DFT results

formula & symmetry & system & experiment & method & remark & result \\
\hline
rutile MoO$_2$ & - & - & - & HSE & - & largest atomic spin magnetic moment 1.201 μ_B \\
SnSiO$_4$ & Pc & (001) in-plane biaxial strain of -1% & - & rigid-ion Morse (force field) & doubtful: it relaxed to a cell whose proportions differ from the given one's by over 8% & strain-induced change in total energy 2.406 meV per atom; mean in-plane stress σ$_∥$ (positive = tensile) -2.318 GPa \\
Ni$_3$Pb$_2$S$_2$ & R-3m & (0001) in-plane biaxial strain of -2% & unstrained Ni3Pb2S2 (R-3m): volume 17.51 Å³/atom (diffraction) & GGA-PBEsol & - & mean atomic volume 16.8 Å³/atom \\
In$_2$Sc$_4$N$_3$Sb$_3$ & P3m1 & same cell size and shape as In$_2$Al$_4$N$_3$Sb$_3$ & - & r²SCAN+SOC & - & calculated bandgap 0.00 eV \\
Ti4Ir5Ni & P4/mmm & - & - & GGA-PBE & doubtful & magnetic moment 0.02 μB/atom \\
CaPbO$_2$ & Pmma & - & - & SCAN & doubtful: it includes the strain energy of another functional's geometry & ΔH$_f$ -2.11 eV/atom \\
Ga$_5$AlN$_6$ & P3m1 & - & - & GGA-PBE & - & ε(0) 10.5 \\
Pb$_2$SeTe & P3m1 & same cell size and shape as Hg$_2$SeTe & - & GGA-PBE & - & average distance from each atom to its closest neighbor 2.958 angstrom; mean Pb-site bond distance (CN = 4) 3.104 angstrom \\
TiO2(B) & C2/m & - & TiO2 (P42/mnm): volume 10.41 Å³/atom (diffraction) & Buckingham (force field) & - & mean atomic volume 11.9 Å³/atom \\
YCd$_4$PO$_4$ & P4/mmm & - & - & PET-OMat-S (machine-learned potential) & - & mean atomic volume 17.0 Å³/atom \\
RbLiF$_2$ & C2/c & uniaxial strain ε = +2.4% along [100] & - & GGA-PBEsol & - & distance from Li to its farthest first-shell neighbor 1.879 angstrom; mean lateral strain ε$_{lat}$ -0.610 % \\
MnPt$_6$Ni$_5$ & P4/mmm & +2% equibiaxial strain in (001), other strain components zero & - & GGA-PBE & doubtful & strain-induced change in total energy 13.81 meV per atom \\
Ba2TiPbO6 & Fm-3m & - & - & revPBE & - & ΔH$_f$ -2.32 eV/atom \\
PtCo2NiB4 & Pm & on the lattice of FeCo2NiB4 & - & r²SCAN & - & density of states N(E) averaged over approximately E$_F$ ± 0.2 eV 0.436 states/eV per atom \\
ZrMo$_3$Te$_8$ & Pm & uniaxial strain ε = +2.4% along [001] & - & rVV10 & - & density of states N(E) averaged over approximately E$_F$ ± 0.4 eV 0.540 states/eV per atom; strain-induced change in total energy 1.547 meV per atom; uniaxial normal stress (compression negative) 0.678 GPa \\
omeiite (OsAs2) & Pnnm & +1.5% biaxial strain in the (010) plane & unstrained OsAs2 (Pnnm): volume 16.66 Å³/atom (298 K, diffraction) & DFT-LDA & - & mean atomic volume 17.3 Å³/atom \\